When TaV2C3 (P-6m2) is calculated with PBEsol+SOC, the electronic density of states near the Fermi level (within about 0.4 eV) is 0.770 states/eV per atom, the largest local spin magnetic moment μ_spin is 0.539 μ_B and the largest orbital moment magnitude on any atom is 0.019 μ_B.
When CsO4Br (F-43m) is calculated with HSE06+BSE, the binding energy E_bind of the lowest momentum-direct exciton is 3.678 eV and the energy of the first bright exciton is 3.913 eV.
When Cs2LiInCl6 (P-3m1) is calculated with r2SCAN+D3(BJ)-ATM, the volume is 28 Å³/atom. Experimentally, Cs2LiInCl6 (R-3m) has a volume of 28.02 Å³/atom (diffraction).
When NbAl (Cmcm) is calculated with r2SCAN-L, the volume is 17 Å³/atom.
When AlBP2 (P3m1) (at 6 GPa) is calculated with PET-OMAD-S (machine-learned potential), the volume is 15 Å³/atom.
We ran DD-RSH-CAM on Cs2Rb2OIBr (I4mm) and found that its theoretical bandgap is 4.2 eV.
When AgCl (P63/mmc) is calculated with HSE06 hybrid DFT, the volume is 22 Å³/atom. As measured, AgCl (Fm-3m) has a volume of 21.33 Å³/atom (diffraction).
When MgOBr (C2/m) is calculated with HSE06+D3, the ⟨dNN⟩ (Mg site, 4-fold coordination) is 2.215 angstrom.
When Zr2Pt2GaSb (I-42d) is calculated with HISS, the theoretical minimum direct energy gap is 1.448 eV.
We ran r2SCAN meta-GGA on Li3Tl (Fm-3m) (+0.5% biaxial strain in the (111) plane) (remark: without LO-TO splitting) and found that its highest Γ-point phonon frequency is 349 cm^-1.
We ran r2SCAN meta-GGA on ZrAlSe (P4/nmm) and found that its electronic density of states near the Fermi level (within about 0.2 eV) is 0.458 states/eV per atom.
When Cd2Hg4SOTe4 (C2) is calculated with DFT (PBEsol), the ΔEf is -0.2 eV/atom.
When 4H-SnS2 (P63mc) (+0.75% shear strain between [1-100] and [11-20]) is calculated with r2SCAN+D3(BJ) (remark: without LO-TO splitting), the highest Γ-point phonon frequency is 363 cm^-1. In the lab, unstrained SnS2 (P-3m1) shows a highest zone-centre phonon of 339 cm⁻¹ (single crystal, room-temperature far-infrared reflectivity).
When MgRuIrSn (F-43m) is calculated with HSE06 hybrid DFT, the electronic density of states near the Fermi level (within about 0.2 eV) is 0.223 states/eV per atom, the average Fermi velocity is 10.87 10⁵ m/s, the G_VRH is 112.0 GPa, the Hill-averaged Young's modulus is 281.7 GPa, the elastic modulus C11 is 325.6 GPa and the elastic modulus C12 is 127.4 GPa.
We ran BEEF-vdW on HfNbTa2Ge2 (Cmcm) (at 5 GPa) and found that its electronic density of states near the Fermi level (within about 0.4 eV) is 0.473 states/eV per atom.
We ran HSE06 hybrid DFT on L12 Ni3Sn (Pm-3m) (+0.8% uniaxial strain along [001]) and found that its volume is 13 Å³/atom. As measured, unstrained Ni3Sn (Pm-3m) has a volume of 13.03 Å³/atom (diffraction).
We ran rev-vdW-DF2 on Cu2ZnPd (Fm-3m) (remark: doubtful: the cell and its end members may not have kept one structure) and found that its alloy formation enthalpy from the Pm-3m parent compounds CuZn and CuPd is -62.24 meV per atom.
We ran DFT (PBEsol) on SrPdH6 (R-3m) (-2.25% uniaxial strain along [0001]) (remark: without LO-TO splitting) and found that its highest Γ-point phonon frequency is 1972 cm^-1.
When LaPdSi (I41md) is calculated with rev-vdW-DF2, the volume is 22 Å³/atom.
We ran HSE06 hybrid DFT on ScZr3O (Pm-3m) and found that its volume is 19 Å³/atom.
When CsRbV2N4 (F-43m) (-1% uniaxial strain along [110]) is calculated with DFT-LDA, the volume is 17 Å³/atom.
When Hf2TiS3Se3 (P3m1) is calculated with r2SCAN+D3(BJ), the theoretical minimum direct energy gap is 0.481 eV.
We ran HSE06 hybrid DFT on Ga2Al2As2PSb (P2) and found that its largest normal-mode wavenumber at the simulation cell's Brillouin-zone center is 394.9 cm^-1 and its alloy formation enthalpy from the Cmm2 parent compounds Ga2Al2As3Sb and Ga2Al2P3Sb is 2.962 meV per atom.
We ran HSE06 hybrid DFT on zinc-blende BP (+3% shear strain between [110] and [001]) and found that its theoretical bandgap is 1.8 eV. Experimentally, unstrained BP (F-43m) has a band gap of 2.1 eV.